Simulation summary

When SrCd2Bi2 (P-3m1) is calculated with LDA, the volume is 30.4 Å³ per atom.
We ran SCAN+rVV10 on Y4AuHg (P4/mmm) and found that its energy of formation is -0.61 eV per atom.
We ran HSE06 on ZnGeSb (P-3m1) and found that its density of states within about 0.2 eV of the Fermi level is 0.138 states/eV per atom.
We ran PBEsol on Cs2HgSe2 (C2/m) and found that its hole mass (harmonic mean over directions) is 0.777 m_e.
We ran SevenNet-l3i5 (machine-learned potential) on Zr6RuCd2 (P-62m) and found that its volume is 21.9 Å³ per atom.
When manganese monogermanide (P6/mmm) is calculated with r2SCAN, the volume is 15.2 Å³ per atom.
We ran MACE-MPA-0+D3(BJ) (machine-learned potential) on Mg5HgS4Te2 (P3m1) and found that its lowest optical phonon at the zone centre (negative if imaginary) is 17.75 cm⁻¹.
We ran PBEsol on ZrTiV2Pd12 (I4/mmm) (remark: doubtful: the average over energy may be far from the value at the Fermi level itself, and can even change the other way) and found that its spin polarisation near the Fermi level is 70.91 %.
We ran mTASK on WMoO6 (R3m) ((0001)-plane biaxial strain: -1.5%, cell clamped out of plane) and found that its mean electron mass is 0.75 electron masses.
We ran rVV10 on C4OS5 (Pc) (at 2 GPa) and found that its mean electron mass is 1.59 electron masses.
We ran HSE06 on Li4HF3 (Pm-3m) (-1.5% uniaxial strain along [111]) (remark: doubtful: two programs disagree under PBEsol) and found that its mean electron mass is 1.21 electron masses.
When Na4Al4As3P (P1) (with the lattice vectors of Na4In4As3P) is calculated with HSE06, the calculated band gap is 0.60 eV.
When PdHgF6 (R-3) is calculated with SevenNet-l3i5+D3(BJ) (machine-learned potential), the shear modulus (Hill average) is 11.01 GPa, the Young's modulus (Hill average) is 29.77 GPa, the elastic constant C11 is 46.90 GPa, the elastic constant C12 is 21.93 GPa, the elastic constant C13 is 29.07 GPa and the elastic constant C33 is 50.35 GPa.
We ran MACE-MPA-0 (machine-learned potential) on Mn3Co3Pt2Ni2 (P4mm) and found that its shear modulus (Hill average) is 56.69 GPa, its Young's modulus (Hill average) is 153.2 GPa, its elastic constant C11 is 237.6 GPa, its elastic constant C12 is 108.7 GPa, its elastic constant C13 is 167.3 GPa and its elastic constant C33 is 181.2 GPa.
We ran r2SCAN on PdAuBi2 (P-3m1) (pressure: 2 GPa) and found that its elastic Debye temperature is 158.9 K.
When Ca3YNP2 (Immm) ([001] axis strained uniaxially by +1.5%) is calculated with PBEsol, the hole mass (harmonic mean over directions) is 0.258 m_e, the energy relative to the unstrained cell is 1.899 meV/atom and the uniaxial stress, positive in tension is 1.919 GPa.
We ran rev-vdW-DF2 on Hf2Se5S (Pm) (with the lattice vectors of Ti2Se5S) and found that its density of states within about 0.2 eV of the Fermi level is 0.183 states/eV per atom.
When COTe (R3m) (pressure: 0.5 GPa) is calculated with rVV10 (remark: without LO-TO splitting), the top optical phonon is 1872 cm⁻¹.
We ran r2SCAN on MnCoNi14 (Amm2) and found that its density is 9.056 g/cm³, its mean distance to the nearest neighbour is 2.458 Å, its lattice constant a is 8.097 Å, its lattice constant b is 4.945 Å, its lattice constant c is 8.570 Å and its mean distance from the Mn site to its 12 nearest neighbours is 2.482 Å.
We ran rMS-RPBEl on Sc9Al3O2 (P-3m1) ([11-20] axis strained uniaxially by -3.6%) (remark: doubtful: the average over energy may be far from the value at the Fermi level itself, and can even change the other way) and found that its density of states within about 0.4 eV of the Fermi level is 0.836 states/eV per atom.
When Cd4HgS2Te3 (Cm) is calculated with LAK, the calculated band gap is 0.77 eV.
We ran PBEsol on Ba4Co4SiGe3 (I4mm) (-1% (001) biaxial strain) and found that its volume is 25.3 Å³ per atom.
We ran r2SCAN on Pt7Ge4 (Imm2) (with the lattice vectors of Ni7Ge4) and found that its mean distance to the nearest neighbour is 2.357 Å and its mean distance from the Pt site to its first shell of neighbours is 2.614 Å.
We ran HSE06 on HfWMn4 (F-43m) and found that its density of states within about 0.2 eV of the Fermi level is 0.679 states/eV per atom.
When MgHg2ZnTe4 (P-4m2) ([001] axis strained uniaxially by -1%) is calculated with PBEsol, the calculated band gap is 0.35 eV.
We ran PBEsol on PdF2-type cobalt difluoride (all spins aligned parallel) and found that its lattice constant a is 4.967 Å, its density is 5.253 g/cm³ and its mean distance to the nearest neighbour is 2.030 Å. As measured, CoF2 (tetragonal, P42/mnm) has a density of 4.46 g/cm³.
We ran HSE06 on Cs3KRb2O6 (Imm2) (-1.2% (001) biaxial strain) and found that its longest distance from Rb to its first shell of neighbours is 3.098 Å and its strain normal to the (001) plane is 0.610 %.
We ran TM on cobalt monoboride (Pnma) (+1.5% (100) biaxial strain) and found that its volume is 7.6 Å³ per atom. As measured, unstrained CoB (Pnma) has a volume of 7.86 Å³/atom (diffraction).
When Hg3Zn4Te7 (R3m) (R3m order with 29% unlike pairs) is calculated with PET-OMat-S (machine-learned potential), the volume is 32.6 Å³ per atom.
We ran r2SCAN on Lu6Se5 (C2/m) (with the lattice vectors of Sc6Se5) and found that its density of states within about 0.4 eV of the Fermi level is 0.478 states/eV per atom, its shear modulus (Hill average) is 46.45 GPa, its Young's modulus (Hill average) is 123.0 GPa, its Poisson's ratio (Hill average) is 0.324, its longitudinal speed of sound in a polycrystal is 4.169 km/s and its transverse speed of sound in a polycrystal is 2.128 km/s.
We ran WC on CsRbK2Cl4 (P2/m) and found that its energy of formation is -1.99 eV per atom.
When Sb2Ga2Se3Te3 (R3m) is calculated with rev-vdW-DF2, the density of states within about 0.2 eV of the Fermi level is 0.179 states/eV per atom.